Computed values

| Formula | Symmetry | Theory | Remark | Bulk modulus [GPa] | expt. |
|---|---|---|---|---|---|
| PtMn3 | Pm-3m | MACE-MPA-0 (machine-learned potential) | not the ground state | 133 | - |
| CoRu | Pm | SevenNet-l3i5 (machine-learned potential) | - | 220 | - |
| Sc3BSn | Pm-3m | PET-OMat-S (machine-learned potential) | - | 88 | - |
| VTa2Si6 | C222 | PET-OMat-S (machine-learned potential) | - | 180 | - |
| ordered CsCl0.8I0.2 | P4/mmm | PET-MAD-S 1.6 (machine-learned potential) | - | 11 | - |
| zinc-blende InP | F-43m | WC | - | 68 | bulk modulus = 71 GPa (from measured elastic constants) |
| Zn4SeS3 | P-43m | DFT-PBEsol | - | 77 | - |
| AlGaInN3 | P3m1 | DFT-PBEsol | - | 169 | - |
| cubic GaSb | - | DFT-PBE | - | 44 | bulk modulus = 56 GPa (polycrystal, 298 K) |
| NiFe7 | Cmmm | PET-OMat-S (machine-learned potential) | - | 139 | - |
| GaIn2SbAs2 | Imm2 | PET-OMat-S (machine-learned potential) | - | 47 | - |
| VTi2ZrC4 | Pmmm | PET-MAD-S 1.6 (machine-learned potential) | - | 238 | - |
| fcc Al | - | DFT-r2SCAN | - | 93 | bulk modulus = 72.2 GPa (300 K) |
| Mo4SSe6Te | Pm | GFN1-xTB (tight binding) | doubtful: it relaxed to a cell whose proportions differ from the given one's by over 8% | 50 | - |
| lonsdaleite Si | - | DFT-PBEsol | - | 94 | Si (Fd-3m): bulk modulus = 99 GPa (experimental reference value) |
| rock-salt ScN | Fm-3m | DFT-PBEsol | - | 214 | bulk modulus = 221 GPa (powder, synchrotron XRD in a diamond anvil cell to 53.9 GPa) |
| CdBe4Au3 | R3 | MACE-MPA-0 (machine-learned potential) | - | 147 | - |
| MoNb | Pm-3m | MACE-MPA-0 (machine-learned potential) | - | 254 | - |
| AlSb | F-43m | DFT-PBE | - | 49 | bulk modulus = 59.3 GPa (single crystal, 300 K) |
| HfSiC2 | P-6m2 | rev-vdW-DF2 | - | 153 | - |
| ordered AlAs0.5Sb0.5 | P-4m2 | PET-MAD-S 1.6+D3(BJ) (machine-learned potential) | - | 60 | - |
| Al2TiLi3O6 | C2/m | PET-OMat-S (machine-learned potential) | - | 133 | - |
| LaTaFe4Si4 | C2/m | SevenNet-0 (machine-learned potential) | - | 178 | - |
| ordered Sc0.8In0.2N | R-3m | PET-MAD-S 1.6 (machine-learned potential) | - | 197 | - |
| simple cubic Bi | - | TPSS | - | 50 | Bi (R-3m): bulk modulus = 34.23 GPa (single crystal, 4.2 K, from ultrasonic pulse-echo elastic constants) |
| ordered SnSe1.25S0.75 | P3m1 | PET-MAD-S 1.6+D3(BJ) (machine-learned potential) | - | 38 | - |
| face-centered cubic Cu | - | DFT-r2SCAN | - | 164 | bulk modulus = 140 GPa (293 K, soft) |
| ordered InSe0.5S0.5 | P-6m2 | PBE+D3 | - | 30 | - |
| ZrTaC2 | R-3m | DFT-PBEsol | - | 289 | - |
| α-PbCsI3 | Pm-3m | DFT-PBEsol | - | 17 | PbCsI3 (orthorhombic Pnma): bulk modulus = 27.7 GPa (298 K, synchrotron XRD) |
| beta-AlCo | - | DFT-PBEsol | - | 194 | bulk modulus = 162 GPa |
| Al3PAsSb | P3m1 | PET-MAD-S 1.6 (machine-learned potential) | - | 64 | - |